First-principles data

crystal	space group	case	functional	remark	result	expt.
tetragonal HfGeO4	P-42_1m, No. 113	-	MACE-MPA-0 (machine-learned potential)	-	C44 103.4 GPa; ν_VRH 0.273; longitudinal wave speed cL in a polycrystal 6.388 km/s; polycrystalline transverse sound velocity 3.567 km/s; Debye temperature from elastic constants 529.7 K	-
Al3PAsSb	P3m1	on the lattice of Ga3PAsSb	PET-OMat-S (machine-learned potential)	-	C44 31.27 GPa; ν_VRH 0.261; longitudinal wave speed cL in a polycrystal 5.555 km/s; polycrystalline transverse sound velocity 3.162 km/s; Debye temperature from elastic constants 358.7 K	-
tetragonal SiO2	I4_1/amd, No. 141	-	rigid-ion Morse (force field)	doubtful: it relaxed to a cell whose proportions differ from the given one's by over 8%	C44 133.7 GPa	-
InGaY2N4	P-42m	-	PET-OMAD-S+D3(BJ) (machine-learned potential)	-	C44 33.68 GPa	-
rhombohedral LuGaAl2O6	R3, No. 146	-	MACE-MPA-0+D3(BJ) (machine-learned potential)	-	C44 94.11 GPa; ν_VRH 0.294; longitudinal wave speed cL in a polycrystal 7.051 km/s; polycrystalline transverse sound velocity 3.805 km/s; Debye temperature from elastic constants 588.0 K	-
trigonal CrZr4NbN6	P-3m1, No. 164	-	PET-OMat-S (machine-learned potential)	-	C44 161.8 GPa; ν_VRH 0.276; longitudinal wave speed cL in a polycrystal 7.537 km/s; polycrystalline transverse sound velocity 4.195 km/s; Debye temperature from elastic constants 619.1 K	-
trigonal GaAl5N6	P31m, No. 157	-	SevenNet-l3i5 (machine-learned potential)	-	C44 103.0 GPa; ν_VRH 0.257; empirical Vickers hardness estimate 16.80 GPa; longitudinal wave speed cL in a polycrystal 9.592 km/s; polycrystalline transverse sound velocity 5.485 km/s; Debye temperature from elastic constants 820.8 K	-
fcc Cu	-	-	PBE	-	C44 77.67 GPa; ν_VRH 0.338; longitudinal wave speed cL in a polycrystal 4.828 km/s; polycrystalline transverse sound velocity 2.390 km/s; Debye temperature from elastic constants 348.8 K	C44 75.4 GPa (cubic, single crystal, 298 K), Poisson's ratio 0.343 (annealed), longitudinal speed of sound 4760 m/s, or 4.76 km/s (fcc), transverse speed of sound 2.326 km/s (fcc, resonant ultrasound spectroscopy), Debye temperature 315 K (3-layer polytype, calorimetric, Debye curve matched to heat capacity at half of 3R)
rhombohedral LuAgF4	R-3m, No. 166	-	SevenNet-0 (machine-learned potential)	-	C44 11.09 GPa	-
tetragonal CaMnSb2	I4/mmm, No. 139	-	PET-OMat-S (machine-learned potential)	not the ground state	C44 13.91 GPa	-
trigonal In3GaSe4	P3m1, No. 156	-	MACE-MPA-0+D3(BJ) (machine-learned potential)	-	C44 10.19 GPa	-
trigonal SnGe6Pb	P3m1, No. 156	-	SevenNet-0 (machine-learned potential)	-	C44 8.63 GPa; ν_VRH 0.391; longitudinal wave speed cL in a polycrystal 3.042 km/s; polycrystalline transverse sound velocity 1.287 km/s; Debye temperature from elastic constants 142.8 K	-